LDA gives Ti4N (Pm-3m) (remark: doubtful: it includes the strain energy of another functional's geometry) a formation energy from the elements of -1.0 eV/atom.
LDA predicts that PtPdTe3S (P3m1) (remark: doubtful: it includes the strain energy of another functional's geometry) has a formation energy from the elements of -0.3 eV/atom.
PBEsol gives Zn2Cd2Se3Te (No. 8) a formation energy from the elements of -0.5 eV/atom.
LDA gives HfPt2SSe5 (P3m1) (remark: doubtful: it includes the strain energy of another functional's geometry) a formation energy from the elements of -0.7 eV/atom.
PBEsol predicts that Sn2Sc2Y2N (No. 139) has a formation energy from the elements of -1.2 eV/atom.
WC gives CuNi (No. 221) a formation energy from the elements of 0.1 eV/atom.
SCAN gives BiRhZr (No. 216) a formation energy from the elements of -1.0 eV/atom.
optB88-vdW gives Sc8Si5C (No. 82) (remark: doubtful: it includes the strain energy of another functional's geometry) a formation energy from the elements of -0.7 eV/atom.
r2SCAN predicts that Al2PdAgTa2 (No. 12) has a formation energy from the elements of -0.2 eV/atom.
PBEsol predicts that HgHfS2 (No. 156) has a formation energy from the elements of -1.2 eV/atom.
r2SCAN predicts that zinc orthotitanate (Zn2TiO4) (No. 55) (remark: doubtful: two programs disagree under PBEsol) has a formation energy from the elements of -2.3 eV/atom. In experiments on Zn2TiO4 (alloy, Fd-3m), the formation enthalpy is -2.446 eV/atom (298.15 K, critical compilation of thermochemical measurements).
r2SCAN predicts that CdIn2SiO6 (R-3) has a formation energy from the elements of -1.9 eV/atom.
r2SCAN gives Zn4BeTe5 (No. 160) a formation energy from the elements of -0.5 eV/atom.
MACE-MPA-0 (machine-learned potential) predicts that ZnAgMg (No. 74) has a formation energy from the elements of -0.2 eV/atom.
vdW-DF3-opt1 gives CuMgP (No. 189) a formation energy from the elements of -0.5 eV/atom.
r2SCAN gives Cu2Au3Sn (C2/m) (remark: doubtful: it relaxed to a cell whose proportions differ from the given one's by over 8%) a formation energy from the elements of 0.0 eV/atom.
BEEF-vdW predicts that VB3 (No. 12) has a formation energy from the elements of -0.5 eV/atom.
HSE06 gives TaLaSbO (No. 129) a formation energy from the elements of -1.8 eV/atom.
r2SCAN gives Ce2O2S (No. 164) a formation energy from the elements of -3.4 eV/atom. As measured, it has a formation enthalpy of -1696.6 kJ/mol (hexagonal, 298 K).
rVV10 predicts that Ti2GeN (No. 166) has a formation energy from the elements of -1.1 eV/atom.
SCAN gives Cu4CaBaSi4 (No. 65) (remark: doubtful: it includes the strain energy of another functional's geometry) a formation energy from the elements of -0.3 eV/atom.
PBEsol predicts that ScInNa2SeS3 (No. 6) has a formation energy from the elements of -1.3 eV/atom.
RPA@r²SCAN predicts that silver indium selenide (AgInSe2) (No. 166) has a formation energy from the elements of -0.4 eV/atom. Experimentally, AgInSe2 (I-42d) has a formation enthalpy of -241.8 kJ/mol.
LAK predicts that MgAlIn2 (I-4m2) has a formation energy from the elements of 0.1 eV/atom.
PBEsol+D3(BJ) gives HgRb4P2 (No. 166) a formation energy from the elements of -0.4 eV/atom.
MS2 predicts that Hg2Zn2SeTe3 (No. 25) (remark: doubtful: it includes the strain energy of another functional's geometry) has a formation energy from the elements of -0.3 eV/atom.
MS1 gives KTlH2Cl4 (I422) a formation energy from the elements of -1.0 eV/atom.
HSE06 predicts that PtIrLa (No. 187) (remark: doubtful: it includes the strain energy of another functional's geometry) has a formation energy from the elements of -0.9 eV/atom.
BLYP predicts that Ti2WO6 (No. 5) (remark: doubtful: it includes the strain energy of another functional's geometry) has a formation energy from the elements of -2.7 eV/atom.
r²SCAN+rVV10 gives Ga2Al4Ca3 (No. 189) a formation energy from the elements of -0.4 eV/atom.
PET-MAD-S 1.6 (machine-learned potential) predicts that wurtzite beryllium telluride has a formation energy from the elements of -0.5 eV/atom.
SevenNet-0 (machine-learned potential) gives InCu (No. 194) a formation energy from the elements of 0.0 eV/atom.